Simulation summary

Calculations on Nb2LiKSe6 (space group R32) with TPSS (remark: doubtful: it includes the strain energy of another functional's geometry) yield a formation enthalpy of -0.7 eV atom⁻¹.

With revPBE, we obtain for CoPtO2 (space group R-3m) (+0.75% isotropic strain within the (11-20) plane) a N(E) within ~0.2 eV of EF of 0.184 states/eV per atom and an average band velocity magnitude at EF of 5.852 10⁵ m/s.

Calculations on SnSi4CGe4 (space group R3m) with PET-MAD-S 1.6 (machine-learned potential) yield a formation enthalpy of 0.3 eV atom⁻¹.

Calculations on ordered Ge0.875Si0.125 (space group C2/m) (-0.5% isotropic strain within the (001) plane) with SCAN yield a theoretical smallest direct gap of 0.351 eV.

Calculations on Ti2SrCaO6 (space group P4mm) (-1.5% isotropic strain within the (001) plane) with rigid-ion Morse (force field) (remark: doubtful) yield a V/N of 12 A^3/atom.

With PBE+D3(BJ), we obtain for ordered W0.5Mo0.5S2 (space group P-6m2) a V/N of 17 A^3/atom.

With GGA-PBEsol, we obtain for Zr2N2S (space group P-3m1) (+1.2% isotropic strain within the (11-20) plane) a lattice parameter a of 3.618 Å, a lattice parameter c of 6.447 Å, a ρ of 5.573 g/cm^3, an average nearest-neighbour interatomic distance of 2.259 Å, a shortest N–X distance (X in the first shell) of 2.121 Å and a maximum first-shell bond length around nitrogen of 2.182 Å. When unstrained Zr2N2S (P-3m1) is measured, a = 3.605, c = 6.421 Å (powder, diffraction).

With GGA-PBE, we obtain for a two-dimensional structure of MgO an ionization potential (IP) of 4.9 eV.

With r²SCAN, we obtain for Fe2Ge3 (space group P-4c2) (remark: doubtful: the gap is so narrow that the bands may be inverted) a me* of 3.97 m₀.

With GGA-PBEsol, we obtain for Ni3CoSi8 (space group Pm-3m) (+1.5% isotropic strain within the (001) plane) an energy relative to the unstrained structure of 4.135 meV per atom and an average of the two in-plane principal stresses (tension taken as positive) of 3.434 GPa.

With GGA-PBEsol, we obtain for W3Ta2Ge5Si5 (space group Cm) (-2.4% [010] uniaxial strain) a maximum first-shell bond length around tantalum of 2.747 Å and an average transverse strain of 0.329 %.

With SevenNet-l3i5 (machine-learned potential), we obtain for TiNbSr2O6 (space group P4/mmm) (remark: without LO-TO splitting) an ω_max(Γ) of 596 1/cm.

Calculations on In3CuNi (space group P3m1) (-1.5% [1-100] uniaxial strain) with GGA-PBEsol yield a lattice parameter a of 4.395 Å, a lattice parameter c of 5.284 Å, a ρ of 8.674 g/cm^3, an average nearest-neighbour interatomic distance of 2.624 Å, a shortest Cu–X distance (X in the first shell) of 2.636 Å and a maximum first-shell bond length around copper of 2.981 Å.

Calculations on ordered MoSe0.5Te1.5 (space group P3m1) with GGA-PBE yield a theoretical smallest direct gap of 0.908 eV.

Calculations on HgGe2Br6 (space group P-3m1) with LDA yield a me* of 0.49 m₀.

Calculations on cubic PbVO3 (space group Pm-3m) (spins ferromagnetic) with GGA-PBE yield a V/N of 12 A^3/atom. In experiments on PbVO3 (P4mm), the volume is 13.49 Å³/atom (293 K, diffraction).